First-principles data

[GW (G0W0 from LDA)] In₂AlP₂As (P3m1, No. 156), at 6 GPa: calculated direct band gap = 1.324 eV
[LDA] RbLiMgF₄ (P4/mmm, No. 123), at 4 GPa: calculated direct band gap = 5.641 eV
[r2SCAN+D3(BJ)] In₅PAs₄ (I-4m2, No. 119): calculated bandgap energy = 0.33 eV
[PBEsol+D3(BJ)] In3PAs2 (Imm2): Debye temperature from elastic wave velocities = 254.0 K
[PBE] GaAlN₂ (P3m1, No. 156): mean atomic volume = 11.2 A^3/atom
[PBE0] InAl₂BN₄ (Pm, No. 6): calculated direct band gap = 3.904 eV
[PBEsol] CdZnS₂ (Pm, No. 6): shortest Cd–neighbor distance in the first coordination shell = 2.470 Å, distance from Cd to its farthest first-shell neighbor = 2.534 Å
[MACE-MPA-0 (machine-learned potential)] Pb₂Ge₅Si₅ (Pm, No. 6) (remark: without LO-TO splitting): highest phonon wavenumber at q = 0 (without LO–TO splitting) = 369 cm-1
[PBE] Mg₂GeZnO₄ (R3m, No. 160): mass density = 4.852 g/cm³, ⟨dNN⟩ = 2.172 Å, a = 3.092 Å, cell length c = 31.07 Å, mean Ge-site bond distance (CN = 6) = 2.366 Å
[PBE+D3(BJ)] TiS₂ (P6₃mc, No. 186): density of states within about 0.2 eV of the Fermi energy = 0.180 states/eV per atom
[HSE06@PBE] cubic perovskite PbSnO₃, +2% uniaxial strain along [001]: calculated bandgap energy = 2.91 eV [measured: unstrained PbSnO3 (Fd-3m): band gap = 2.8 eV (powder, UV-vis diffuse reflectance)]
[r2SCAN] InGaS₂, isolated sheet, +0.5% biaxial strain in its plane: electron band mass = 0.23 m_e